DFT results

BaMg2Ge2 (I4/mmm) by phonons alone in PBEsol, at 300 K → 300 K mean free path of conduction electrons 8.3 nm
TeO$_{2}$ (P-42$_{1}$m) by r2SCAN+rVV10 → lowest zone-center optical phonon frequency 91 cm⁻¹, highest zone-centre phonon wavenumber with the longitudinal-optical (LO) correction 810 cm⁻¹, smallest principal static dielectric constant 3.88
AgAlSnSe$_{4}$ (I-4) by HSE → computed band gap 2.04 eV [experiment: AgAlSnSe4 (tetragonal): band gap 1.85 eV]
ZrNiSiH (P3m1) by GGA-PBEsol → phonon-limited electrical resistivity at 300 K in the lowest-resistivity direction 26.35 μΩ cm, ρ$_{max}$/ρ$_{min}$ over crystal directions 1.51, resistivity due to phonon scattering at 77 K, calculated with Ziman's formula 4.78 μΩ cm, phonon-limited (1/ρ)(dρ/dT) at T = 300 K 0.40 % per K, Drude relaxation time at 300 K 6.5 fs, plasma frequency (PBEsol) 4.72 eV
alpha-Ga$_{2}$O$_{3}$ by HSE → magnetic moment per atom 0.00 μB/atom
tetragonal Rb$_{2}$KInF$_{6}$ by r²SCAN (remark: without LO-TO splitting) → highest optical phonon frequency at Γ 499 cm⁻¹ [experiment: Rb2KInF6 (Fm-3m): highest zone-centre phonon 507 cm⁻¹ (Raman scattering)]
RbSCN (R3m) by r2SCAN+rVV10 → ΔE$_{f}$ -0.48 eV per atom [experiment: RbSCN (Pbcm): formation enthalpy -226 kJ/mol, or -0.586 eV/atom (298 K)]
WOCl$_{4}$ (I4) by HSE → computed band gap 2.90 eV
Ta$_{2}$Ni$_{3}$S$_{8}$ (Pbam) by an optimally tuned hybrid with spin-orbit coupling → computed band gap 1.06 eV
Y6Se5 (C2/m) by r²SCAN → volume per atom 25.3 A^3/atom
RuBe12 (I4/mmm) by GGA-PBE → ΔE$_{f}$ -0.14 eV per atom
NaPtH$_{3}$ (Pm-3m) by GGA-PBEsol → volume per atom 9.3 A^3/atom
GeTeSe (I2$_{1}$2$_{1}$2$_{1}$) by r2SCAN+rVV10 → calculated density 5.03 g/cm3, energy relative to competing phases 12 meV per atom, cohesive energy E$_{c}$ 3.24 eV per atom [experiment: GeTeSe (α): density 5.6 g/cm³]
Ba$_{2}$BiSb$_{2}$ (Immm) by GGA-PBEsol → volume per atom 35.5 A^3/atom [experiment: volume 36.55 Å³/atom (293 K, diffraction)]
Ca$_{3}$SbH(BH$_{4}$)$_{2}$ (Pmn2$_{1}$), NM calculation by r²SCAN → calculated density 2.25 g/cm3, cohesive energy E$_{c}$ 3.36 eV per atom
Na$_{2}$Sr(CO$_{3}$)$_{2}$ (P1) by r²SCAN → ΔE$_{f}$ -2.13 eV per atom
NaAcS$_{2}$ (R-3m) by r2SCAN+rVV10 → calculated density 4.84 g/cm3, energy relative to competing phases 6 meV per atom, cohesive energy E$_{c}$ 4.89 eV per atom
Hg$_{8}$Sb$_{3}$O$_{4}$F$_{15}$ (P1) by r²SCAN → ΔE$_{f}$ -1.71 eV per atom
Sc$_{3}$AsO$_{6}$ (P-3) by r²SCAN → high-frequency dielectric constant ε$_{∞}$ 4.12
YNiSb$_{2}$ (P4/nmm) by r2SCAN+rVV10 → ΔE$_{f}$ -0.77 eV per atom
TiNbSbO$_{6}$ (P-1) by r2SCAN with independent particles and HSE06's gap → ion-clamped dielectric constant within the independent-particle approximation (IPA) 5.50, Abbe number (ν$_{d}$) 17.0, polarization anisotropy of the absorption onset 0.29 eV, abs. coeff. (589 nm) 0.00 per μm
Mg$_{2}$Pd$_{5}$Pb (P4/mmm) by r²SCAN → calculated density 9.98 g/cm3, cohesive energy E$_{c}$ 3.81 eV per atom, Fermi-level density of states 0.26 per eV per atom
AgSeS (Pmn21) by isotropic Eliashberg theory in PBEsol → isotropic Migdal–Eliashberg critical temperature 1.4 K
LaFeN$_{2}$ (I-42d) by r²SCAN → ΔE$_{f}$ -0.77 eV per atom
In2TeSe4 (I4/m) by r2SCAN+rVV10 → calculated density 5.61 g/cm3, energy relative to competing phases -2 meV per atom, cohesive energy E$_{c}$ 3.15 eV per atom
TcAsS (P-1) by r²SCAN → volume per atom 18.6 A^3/atom
K$_{3}$Lu(AsO$_{4}$)$_{2}$ (P-3m1) by r²SCAN → calculated density 4.34 g/cm3, energy relative to competing phases 9 meV per atom, cohesive energy E$_{c}$ 4.73 eV per atom
Zr3Al (Pm-3m) by GGA-PBEsol → resistivity of a square wire of width 8 nm at 300 K 50.4 μΩ cm
K$_{2}$AcNb$_{2}$O$_{7}$ (I4/mmm) by isotropic Eliashberg theory in r2SCAN → r2SCAN-based critical temperature within the isotropic Migdal–Eliashberg formalism 0.0 K
Hf$_{3}$Mo$_{3}$GeAs$_{2}$ (P-62m) by GGA-PBEsol → ΔE$_{f}$ -0.66 eV per atom
BaCdS$_{2}$ (Pnma) by r²SCAN → volume per atom 27.3 A^3/atom [experiment: volume 26.38 Å³/atom (diffraction)]
SrCdSbH (P3m1) by r2SCAN, of the electrons alone, at long wavelengths → index of refraction (n) 3.115, birefringence Δn 0.434